Simulation summary

lead ruthenium tantalum oxide (Pb₂RuTaO₆) in P4/mmm (+2% biaxial strain in the (110) plane) was studied in r2SCAN, where its theoretical bandgap equals 0.00 eV.
OsO4 in I-42m was studied in r2SCAN+D3(BJ), where its average electron effective mass equals 1.88 m_0.
Within MS-B86bl, TiTaRh5Pt in Pmm2 is found to have an average volume per atom of 14.3 Å³ per atom.
Within LDA, Mg₂Sc₂Cu intermetallic in I4/mmm is found to have a wavenumber of the lowest-lying optical phonon at the Brillouin zone centre (negative if imaginary) of 109.7 1/cm.
NiAs-type niobium monosulfide was studied in optB88-vdW, where its theoretical bandgap equals 0.00 eV.
Within r2SCAN+D3(BJ), TaW2S6 in Cm is found to have a formation energy per atom of -1.07 eV per atom.
zinc aluminate in Cmcm was studied in PBEsol (remark: without LO-TO splitting), where its highest phonon wavenumber at q = 0 (without LO–TO splitting) equals 738 1/cm. Experiment gives ZnAl2O4 (Fd-3m) a highest zone-centre phonon of 758 cm⁻¹ (single crystal, Raman).
Within SevenNet-l3i5 (machine-learned potential), antimony in Im3̄m (at 2 GPa) is found to have an average volume per atom of 26.5 Å³ per atom. When Sb (R-3m) at ambient pressure is measured, the volume is 30.20 Å³/atom (diffraction).
MgZnSSe in R3m was studied in HSE06 (remark: doubtful: it includes the strain energy of another functional's geometry), where its formation energy per atom equals -1.18 eV per atom.
ordered Zn₀.₅Hg₀.₅S₀.₂₅Se₀.₇₅ in P3m1 was studied in HSE06, where its lattice constant a equals 4.145 Å, its c-axis lattice parameter equals 13.65 Å, its calculated density equals 6.548 g/cm^3, its average nearest-neighbour interatomic distance equals 2.480 Å, its shortest S–X distance (X in the first shell) equals 2.345 Å and its longest S–neighbour distance in the first coordination sphere equals 2.564 Å.
AgSbSe in Pnma (+0.8% uniaxial strain along [001]) was studied in SG4, where its E_strained − E_unstrained equals 0.131 meV/atom and its σ_uniaxial (tensile > 0) equals 0.183 GPa.
potassium cerium fluoride (K₂CeF₆) in P6̄2m was studied in PET-OMat-S (machine-learned potential), where its Voigt–Reuss–Hill shear modulus equals 20.84 GPa, its Young's modulus (Voigt–Reuss–Hill average) equals 53.81 GPa, its C11 equals 70.41 GPa, its C12 equals 32.51 GPa, its C13 equals 19.04 GPa and its C33 equals 106.6 GPa.
Se2S in P1 (-3.6% biaxial strain in the (001) plane, other dimensions held) was studied in TASK, where its average electron effective mass equals 0.49 m_0.
Within r2SCAN, lead iron bismuth oxide (Pb₂FeBiO₆) in Fm3̄m is found to have an average volume per atom of 13.5 Å³ per atom.
MgZnSn intermetallic in P6₃/mmc was studied in PET-OMat-S (machine-learned potential) (remark: without LO-TO splitting), where its highest phonon wavenumber at q = 0 (without LO–TO splitting) equals 266 1/cm.
Within r2SCAN, platinum boride (Pt₂B) in Pnnm (at 8 GPa) is found to have a lattice constant a of 4.216 Å, a b-axis lattice constant of 5.572 Å, a c-axis lattice parameter of 3.252 Å, a calculated density of 17.43 g/cm^3, an average nearest-neighbour interatomic distance of 2.141 Å and a shortest Pt–X distance (X in the first shell) of 2.141 Å.
K2ThF6 in P-62m was studied in PET-OMat-S (machine-learned potential), where its average volume per atom equals 16.6 Å³ per atom.
K2AgCuTe2 in P-6m2 was studied in PBEsol, where its average volume per atom equals 29.6 Å³ per atom.
Within r2SCAN-L, AgTaO3 in C2/m (at 3 GPa) is found to have a theoretical bandgap of 1.98 eV.
Within r2SCAN, YSb₂O₄Cl in P4/mmm is found to have a C13 of 34.01 GPa, a C33 of 98.49 GPa, a C44 of 26.27 GPa, a Poisson's ratio (Hill) of 0.269, a polycrystalline longitudinal sound velocity of 5.045 km s⁻¹ and an aggregate shear-wave velocity VS of 2.836 km s⁻¹.
Within r2SCAN, PbCd₂SeTe₂ in P3m1 is found to have a formation energy per atom of -0.52 eV per atom.
FeBi2PbO6 in R3 (R3 order with 29% unlike pairs) was studied in PET-OMat-S (machine-learned potential), where its elastic-constant Debye temperature TD equals 255.4 K.
TaW₃S₇Te in P3m1 was studied in HSE06+D3(BJ) (remark: doubtful: it includes the strain energy of another functional's geometry), where its formation energy per atom equals -0.90 eV per atom.
Within PBEsol, manganese cadmium gallium carbide (Mn₄CdGaC₂) in P6̄m2 is found to have a magnetization M of 0.94 μB/atom.
Within PBEsol, Mn₇Ni intermetallic in Pmmm (+4.5% biaxial strain in the (001) plane) (remark: doubtful) is found to have an average volume per atom of 11.0 Å³ per atom.
Within PBEsol, Mg₂Ni₃Si Laves phase is found to have a formation energy per atom of -0.49 eV per atom.
barium hafnium manganese oxide (Ba₃HfMn₂O₉) in P3m1 was studied in SevenNet-l3i5 (machine-learned potential), where its bulk modulus B equals 127 GPa.
Within r2SCAN, lead cadmium tin sulfide (PbCdSn₂S₄) in Imma is found to have a formation energy per atom of -0.51 eV per atom.
Within HSE06, barium cadmium titanium selenide (BaCdTiSe₄) in P2₁/m is found to have a theoretical bandgap of 2.28 eV.
calcium rhodium chloride (CaRhCl₆) in R3̄ was studied in r2SCAN, where its average volume per atom equals 23.8 Å³ per atom.
Within SevenNet-l3i5 (machine-learned potential), rhenium silicide (Re₃Si) in Fm3̄m is found to have a wavenumber of the lowest-lying optical phonon at the Brillouin zone centre (negative if imaginary) of 73.81 1/cm.
Within G0W0+BSE, antimony trifluoride in Ama2 is found to have a binding energy of the lowest Q = 0 exciton of 1.252 eV, an optical gap (lowest bright exciton) of 6.228 eV, an absorption edge at α = 10 μm⁻¹ of 6.003 eV, a reflectance at 589 nm of 7.595 % and an index of refraction n for 589 nm light of 1.761. Experiment gives it a refractive index of 1.62 (at 589 nm, middle principal value).